{"formula": "As₂SSe₂", "sg": "Cm", "xc": "DFT-LDA", "hole mass (harmonic mean over directions) [m_e]": 0.323}
{"formula": "magnesium metagermanate", "sg": "Cm", "xc": "PBE+D3(BJ)", "remark": "doubtful: the gap is so narrow that the bands may be inverted", "hole mass (harmonic mean over directions) [m_e]": 4.180}
{"formula": "Cs2AgAuO2", "sg": "Fmmm", "xc": "DFT (PBEsol)", "remark": "doubtful", "hole mass (harmonic mean over directions) [m_e]": 3.321}
{"formula": "BiSbTe3", "sg": "R3m", "case": "sheet, 2 layers", "xc": "PBE+D3(BJ)", "hole mass (harmonic mean over directions) [m_e]": 0.229}
{"formula": "BiSbP₂O₈", "sg": "Pm", "xc": "r2SCAN+D4", "hole mass (harmonic mean over directions) [m_e]": 0.874}
{"formula": "YSc₂In₂N₅", "sg": "Imm2", "xc": "DFT (PBE)", "remark": "doubtful", "hole mass (harmonic mean over directions) [m_e]": 0.472}
{"formula": "CdTeMoO₆", "sg": "P4̄2₁m", "case": "2D sheet, 2 layers thick", "xc": "DFT-LDA", "hole mass (harmonic mean over directions) [m_e]": 1.804}
{"formula": "Sc2TaNbO8", "sg": "P2", "xc": "r2SCAN meta-GGA", "remark": "doubtful", "hole mass (harmonic mean over directions) [m_e]": 2.696}
{"formula": "CsTlSnCl₆", "sg": "F4̄3m", "xc": "r2SCAN+rVV10", "remark": "doubtful", "hole mass (harmonic mean over directions) [m_e]": 1.572}
{"formula": "Be2ZnF6", "sg": "C222", "xc": "PBE+D3(BJ)", "hole mass (harmonic mean over directions) [m_e]": 3.724}
{"formula": "CaNi₂O₄", "sg": "I4₁/a", "xc": "DFT (PBE)", "hole mass (harmonic mean over directions) [m_e]": 2.506, "largest spin moment on one atom [μB]": 0.707}
{"formula": "Ti2GeO6", "sg": "C2", "xc": "DFT (PBEsol)", "remark": "doubtful", "hole mass (harmonic mean over directions) [m_e]": 2.780}
{"formula": "ordered Sn₀.₅Ge₀.₅Se₁.₅S₀.₅", "case": "2D sheet", "xc": "DFT (PBEsol)", "remark": "doubtful: the gap is so narrow that the bands may be inverted", "hole mass (harmonic mean over directions) [m_e]": 0.319}
{"formula": "3R-molybdenum diselenide", "sg": "R3m", "case": "2D sheet, 2 layers thick", "xc": "DFT-LDA", "hole mass (harmonic mean over directions) [m_e]": 1.320}
{"formula": "Ca₂TiGeN₄", "sg": "I4̄", "xc": "DFT-LDA", "hole mass (harmonic mean over directions) [m_e]": 1.917, "energy of mixing from CaGeN2 and CaTiN2 in the I-42d structure [meV/atom]": 39.16}
{"formula": "In₅GaTe₆", "case": "2D sheet", "xc": "r2SCAN meta-GGA", "hole mass (harmonic mean over directions) [m_e]": 8.485}
{"formula": "Sc2YAlSi4O14", "sg": "C2", "xc": "DFT (PBE)", "remark": "doubtful", "hole mass (harmonic mean over directions) [m_e]": 2.913}
{"formula": "Hf₂TiSnS₈", "sg": "Cm", "case": "2D sheet, 2 layers thick", "xc": "DFT-LDA", "hole mass (harmonic mean over directions) [m_e]": 0.344}
{"formula": "ordered K₀.₅Na₀.₅Y₂CuS₄", "sg": "Amm2", "xc": "DFT (PBEsol)", "hole mass (harmonic mean over directions) [m_e]": 0.643, "shear modulus (Hill average) [GPa]": 32.89, "Young's modulus (Hill average) [GPa]": 82.88, "highest zone-centre vibration of the computed cell [cm⁻¹]": 340.1, "energy of mixing from KY2CuS4 and NaY2CuS4 in the Cmcm structure [meV/atom]": 1.625}
{"formula": "1T-SnSSe", "xc": "PBE+D3", "hole mass (harmonic mean over directions) [m_e]": 0.683}
{"formula": "Lu4MgHgS8", "sg": "F-43m", "xc": "PBE+D3(BJ)", "hole mass (harmonic mean over directions) [m_e]": 0.422, "energy of mixing from Lu2HgS4 and Lu2MgS4 in the Fd-3m structure [meV/atom]": 0.655}
{"formula": "HfSiSn₂O₈", "sg": "Immm", "xc": "r2SCAN meta-GGA", "hole mass (harmonic mean over directions) [m_e]": 1.683}
{"formula": "Mg6CdHgF16", "sg": "C2/m", "xc": "DFT (PBE)", "remark": "doubtful: the cell isn't fully relaxed", "hole mass (harmonic mean over directions) [m_e]": 5.577, "energy of mixing from Mg3CdF8 and Mg3HgF8 in the P2/m structure [meV/atom]": 1.132}
{"formula": "orthorhombic tin selenide", "sg": "Pnma", "case": "2D sheet, 2 layers thick", "xc": "DFT-LDA", "remark": "doubtful", "hole mass (harmonic mean over directions) [m_e]": 0.185}
{"formula": "Cd₂TiSnO₆", "sg": "R3", "xc": "DFT (PBEsol)", "hole mass (harmonic mean over directions) [m_e]": 1.248, "shear modulus (Hill average) [GPa]": 47.05, "Young's modulus (Hill average) [GPa]": 128.0, "highest zone-centre vibration of the computed cell [cm⁻¹]": 636.3, "energy of mixing from CdSnO3 and CdTiO3 in the R-3 structure [meV/atom]": 26.92, "Poisson's ratio (Hill average)": 0.360}
{"formula": "ScInAl₂O₆", "sg": "Imm2", "xc": "DFT (PBE)", "remark": "doubtful", "hole mass (harmonic mean over directions) [m_e]": 1.418}
{"formula": "ordered Al₀.₅Ga₀.₅I₃O₉", "sg": "P3", "xc": "DFT (PBEsol)", "remark": "doubtful", "hole mass (harmonic mean over directions) [m_e]": 4.635}
{"formula": "MoSSe", "sg": "P63mc", "case": "sheet, 1 layer", "xc": "r2SCAN+rVV10", "hole mass (harmonic mean over directions) [m_e]": 0.639}
{"formula": "Hf₃S₅Se", "sg": "R3", "xc": "DFT-LDA", "hole mass (harmonic mean over directions) [m_e]": 0.718}
{"formula": "MgZn3CdO5", "sg": "Cm", "xc": "PBE+D3", "hole mass (harmonic mean over directions) [m_e]": 0.447}
{"formula": "alpha-germanium monosulfide", "xc": "r2SCAN meta-GGA", "hole mass (harmonic mean over directions) [m_e]": 0.461, "experimental value": "hole mass = 1.59 m_e (orthorhombic layered, along b, 77 K, ARPES)"}
{"formula": "MgPbSSe", "sg": "R3m", "xc": "DFT (PBE)", "hole mass (harmonic mean over directions) [m_e]": 0.298, "shear modulus (Hill average) [GPa]": 29.81, "Young's modulus (Hill average) [GPa]": 76.08, "elastic constant C11 [GPa]": 90.78, "elastic constant C12 [GPa]": 37.13}